How well do first-principles methods describe PtSn(NH3)4Cl6 (Cmce)?

Volume
- calculated, r2SCAN+rVV10: 13.75 Å³/atom
- expt.: 14.23 Å³/atom (295 K, diffraction)